DFT results

crystal	space group	method	remark	result	lab value
MnNpF6	P21/m	DFT (r2SCAN)	-	largest atomic magnetic moment 4.21 μ_B; magnetization 0.96 T; energy by which FM order is favored over the best competing order 1 meV per magnetic atom	-
Cu2ZnB2S5	C2	hybrid DFT (HSE06)	-	calculated minimum direct band gap 3.34 eV; calculated density 4.08 g/cc; energy above the lowest-energy combination of other phases 42 meV per atom	-
Ti4NH3	R-3m	PBEsol+DMFT at 600 K with a fixed double counting, paramagnetic	-	gap in the paramagnetic DMFT spectral function 0.0 eV; m*/m_band (DMFT) 1.2; DMFT Sommerfeld coefficient per mole of formula units 17.5 mJ/(mol K²); maximum DMFT instantaneous local moment √⟨m_z²⟩ 1.63 μ_B; max. long-lived local moment m_z (DMFT, PM phase) 0.2 μ_B	-
Ca5Mg12Al12	I-43m	DFT (r2SCAN)	-	net spin moment 0.00 μ_B/atom	-
La2OCl4	P2_1/m	r2SCAN+rVV10	-	calculated band gap 4.00 eV	-
HgMnS2	I-42d	r2SCAN+rVV10	-	calculated density 5.74 g/cc; energy above the lowest-energy combination of other phases 24 meV per atom; cohesive energy 3.24 eV per atom	-
LiSrC2N	Pm	DFT (PBEsol)	-	volume 14.0 Å^3/atom	-
Fe4O5	Cmcm	DFT (r2SCAN)	the magnetic order is undecided	net spin moment 0.49 μ_B/atom	-
α-cristobalite AlPO4	-	r2SCAN+U	-	volume 14.7 Å^3/atom	AlPO4 (P3121): volume = 12.86 Å³/atom (diffraction)
Na2LiBe2F7	P-42_1m	DFT (r2SCAN)	-	ΔE_f -3.31 eV per atom	-
Au2BeInAl	P6_3mc	DFT (r2SCAN)	-	calculated density 9.79 g/cc; energy above the lowest-energy combination of other phases 99 meV per atom; cohesive energy 3.52 eV per atom; DOS at the Fermi level 0.32 per eV per atom	-
NaLi4F5	C2/m	hybrid DFT (HSE06)	-	calculated band gap 10.49 eV	-
TaCoNi	Imma	DFT (r2SCAN)	-	volume 12.6 Å^3/atom	-
Cs2NaMoF6	P-6m2	DFT (r2SCAN)	-	calculated band gap 2.78 eV	-
Cs2RhN2	P-3m1	DFT (r2SCAN)	-	ΔE_f -0.18 eV per atom	-
Zn2P2S6	C2/m	r2SCAN+D4	-	volume 19.9 Å^3/atom	-
KCoF3	Pm-3m	r2SCAN+U	-	calculated density 3.84 g/cc; energy above the lowest-energy combination of other phases -28 meV per atom	KCoF3 (perovskite, Pm-3m): density = 3.82 g/cm³
ordered Hf0.5Ti0.5Mo2	F-43m	DFT (PBE)	-	volume 17.6 Å^3/atom	-
KNaO	Fddd	DFT (r2SCAN)	-	calculated density 2.43 g/cc; energy above the lowest-energy combination of other phases 55 meV per atom; cohesive energy 2.80 eV per atom	-
ThRhIn	Pnma	DFT (r2SCAN)	-	ΔE_f -0.84 eV per atom	-
Ta5ZnB4	P4/m	DFT (PBE)	-	net spin moment 0.00 μ_B/atom	-
rocksalt EuS	Fm-3m	r2SCAN+D3	-	net spin moment 3.50 μ_B/atom	saturation moment per atom = 3.45 μB (extrapolated to 0 K)
BaSn3	P63/mmc	DFT (r2SCAN)	-	net spin moment 0.00 μ_B/atom	-
CuZrTe2Cl6	P-1	hybrid DFT (HSE06)	-	calculated band gap 1.33 eV	-